Computed values

SnSiO4 (space group Pmn21), (100) surface, 8.9 Å film / DFT (PBEsol) / calculated E$_{g}$^dir 0.521 eV
aluminum monoselenide (AlSe) (space group C2/m, no. 12), ultrathin sheet, 1-layer / HSE06@PBE / calculated E$_{g}$^dir 3.350 eV
ordered Cd$_{0.5}$Zn$_{0.5}$O (space group R3m, no. 160) / HSE06 hybrid DFT / calculated E$_{g}$^dir 1.389 eV
wurtzite CdSe (space group P63mc), (10-10) surface, 11.2 Å film / HSE06@PBE / calculated E$_{g}$^dir 1.911 eV [measured: bulk CdSe (P63mc): band gap = 1.74 eV (300 K)]
w-aluminum nitride / HSE06@PBE / calculated E$_{g}$^dir 5.721 eV [measured: band gap = 6.2 eV (2H, direct)]
cadmium chloride (CdCl$_{2}$) (space group R$\bar{3}$m, no. 166), ultrathin sheet, 3-layer-thick film / DFT-LDA / calculated E$_{g}$^dir 3.357 eV [measured: bulk CdCl2 (R-3m): band gap = 6.4 eV (single crystal, near-normal-incidence reflectance)]
ordered Sc$_{0.75}$In$_{0.25}$N (space group P4/mmm, no. 123), (110) facet, film 11.3 angstroms in thickness / DFT (PBE) / calculated E$_{g}$^dir 0.883 eV
wurtzite ZnSe (space group P63mc), (10-10) surface, 3.4 Å film / rev-vdW-DF2 / calculated E$_{g}$^dir 2.182 eV [measured: bulk ZnSe (wurtzite, P63mc): band gap = 2.8 eV (0 K, direct)]
Sc4InN5 (space group Immm) / DFT (PBEsol) / calculated E$_{g}$^dir 0.717 eV
Ga2AlAs3 (space group Imm2), (100) surface, 10.2 Å film / HSE06@PBE / calculated E$_{g}$^dir 1.854 eV
NaLaOSe (space group R3m, no. 160) / PBE0@PBE / calculated E$_{g}$^dir 3.721 eV
rutile-type silica, (110) facet, film 8.9 angstroms in thickness / HSE06@PBE / calculated E$_{g}$^dir 5.584 eV [measured: bulk SiO2 (P42/mnm): optical gap = 8.75 eV (single crystal, 290 K, optical absorption threshold)]